Calculated properties

At the r²SCAN level, orthorhombic PdGe2 [Cmce, No. 64] (uniaxial [001] strain of +4.5%) shows a maximum distance from Ge to its first-shell neighbors of 2.701 angstrom and an avg. transverse strain εT of -1.432 %.

According to HSE, tetragonal Cr5B3 [I4/mcm, No. 140] (under an applied pressure of 3 GPa) has a DOS near EF (about ±0.4 eV) of 0.514 states/eV per atom.

According to vdW-DF2, tetragonal CoRuMn14 [P4/mmm, No. 123] (remark: doubtful: it includes the strain energy of another functional's geometry) has a heat of formation of 0.14 eV per atom.

According to GGA-PBEsol, trigonal AgAuF6 [P312, No. 149] (remark: doubtful) has a reciprocal of the direction-averaged inverse hole effective mass of 1.072 m₀.

According to LDA, orthorhombic CoAgRu [Pmm2, No. 25] (same cell size and shape as RuIrCo) has a DOS near EF (about ±0.2 eV) of 1.332 states/eV per atom, a spin polarisation in the vicinity of the Fermi level of -44.27 % and a highest spin moment of any atom of 1.577 Bohr magnetons.

According to GGA-PBEsol, MnFe15 [Pm-3m] has a DOS near EF (about ±0.4 eV) of 0.983 states/eV per atom, a spin polarisation in the vicinity of the Fermi level of 38.52 % and a highest spin moment of any atom of 2.381 Bohr magnetons.

According to SevenNet-l3i5 (machine-learned potential), Y6ScInN8 [P2/m] has a heat of formation of -1.49 eV per atom.

At the SevenNet-l3i5 (machine-learned potential) level, hexagonal Al3Rh [P63/mmc, No. 194] shows a bulk modulus K of 133 GPa.

At the MACE-MPA-0 (machine-learned potential) level, orthorhombic In2Ba [Imma, No. 74] shows an isotropic shear modulus μ (Hill approximation) of 17.90 GPa, an E_Hill of 44.57 GPa, an isotropic Poisson ratio (VRH) of 0.245, a longitudinal sound velocity vl (polycrystalline) of 2.935 km/s, a S-wave velocity of the polycrystalline material of 1.706 km/s and a Debye characteristic temperature from elastic data of 175.7 K.

At the r2SCAN+D3(BJ) level, monoclinic PNO2F6 [C2/m, No. 12] ((001) in-plane biaxial strain of +2%) (remark: doubtful) shows a reciprocal of the direction-averaged inverse hole effective mass of 9.236 m₀ and a strain-induced change in total energy of -0.122 meV per atom.

At the rev-vdW-DF2 level, monoclinic Zr2HfN3 [P21/m, No. 11] shows a DOS near EF (about ±0.4 eV) of 0.309 states/eV per atom.

At the HSE06+D3 level, C2H6O2S [Cmcm] (remark: doubtful: two programs disagree under rVV10) shows an average volume per atom of 9.2 Å3/atom. When it is measured, the volume is 9.22 Å³/atom (4 K, diffraction).

At the HSE level, trigonal Fe3ScSr2O9 [P-3m1, No. 164] shows a magnetic moment of 0.87 μ_B/atom.

At the HISS level, triclinic C48H26N20 [P-1, No. 2] (under an applied pressure of 4.5 GPa) (remark: doubtful: the gap is so narrow that the bands may be crossed or inverted) shows a calculated minimum direct band gap of 0.245 eV.

According to HSE, Rb2CdPb [Cmcm] (on the lattice of Cs2CdPb) has a calculated minimum direct band gap of 0.508 eV.

According to GGA-PBEsol, rhombohedral ordered LaP0.8Sb0.2 [R-3m, No. 166] has an average volume per atom of 27.9 Å3/atom.

At the LDA level, trigonal In3Fe2 [P-3m1, No. 164] shows a DOS near EF (about ±0.2 eV) of 0.759 states/eV per atom, a spin polarisation in the vicinity of the Fermi level of -58.08 %, an isotropic shear modulus μ (Hill approximation) of 34.92 GPa, an E_Hill of 94.15 GPa, a C11 of 147.5 GPa and a C12 of 112.6 GPa.

At the r²SCAN level, tetragonal Al2NiFe [P4/mmm, No. 123] shows a lowest optical-branch frequency at the BZ center (negative for an imaginary mode) of 203.4 cm-1.

According to SevenNet-0 (machine-learned potential), Ce2RhCuGe4 [Amm2] has a heat of formation of -0.71 eV per atom.

According to GGA-PBEsol, trigonal B3NP2 [P3m1, No. 156] has an average volume per atom of 9.7 Å3/atom.

At the r²SCAN level, hexagonal Fe2CuAuO4 [P-6m2, No. 187] ((0001) in-plane biaxial strain of -1.2%) shows a magnetic moment of 1.24 μ_B/atom.

At the PET-OMat-S+D3(BJ) (machine-learned potential) level, hexagonal chloroform [P63, No. 173] (under an applied pressure of 3 GPa) shows an average volume per atom of 17.0 Å3/atom.

At the B1WC level, monoclinic Ac4SiGeI4 [P2/m, No. 10] ((001) in-plane biaxial strain of +2.4%, no out-of-plane cell relaxation) shows a calculated band gap of 1.12 eV.

At the r²SCAN level, monoclinic AlPdLa [C2/m, No. 12] shows a calculated band gap of 0.00 eV.